Simulation summary

With r²SCAN, we obtain for triclinic BiCu8Ga7O16 (space group #1) a modulus of elasticity in shear of 28 GPa and an E-modulus of 75 GPa.

Calculations on a tetragonal BaAl11(1 1 0) slab (space group #141) with r²SCAN yield a surface formation energy of 0.83 J/m2.

Calculations on monoclinic Ba4CaZnSi8B4O28 (space group #8) with PBE0 yield a net magnetic moment μ of 0.00 μ_B/atom.

Calculations on a tetragonal ZrGa(0 0 1) slab (space group #141) with r²SCAN yield an energy of adsorption of CO (r²SCAN meta-GGA) of -1.90 eV.

Calculations on a wolframite-type iron tungstate(0 1 0) slab with r²SCAN+rVV10 yield an electron affinity at the semilocal level of 4.16 eV and a semi-local DFT ionization potential (IP) of 4.46 eV.

Experiment gives Ta (Im-3m) a cohesive energy of 8.1 eV per atom (0 K). Experiment gives Ta (β, P42/mnm) a density of 16.326 g/cm³. Calculations on tetragonal Ta (tantalum) (space group #136) (spin-restricted) with r²SCAN yield a ρ_calc of 15.93 g/cc, a crystal binding energy relative to isolated atoms of 7.80 eV atom⁻¹ and a density of states at the Fermi level of 0.732 per eV per atom.

Measurements on Y2AlSi2 (Immm) find a volume of 20.17 Å³/atom (diffraction). Calculations on orthorhombic Y2AlSi2 (space group #71) with r²SCAN yield an average volume per atom of 20.4 Å³ per atom.

Calculations on the (111) surface of Ba3SnN (space group P4/mmm) with r²SCAN yield a WF of 2.58 eV.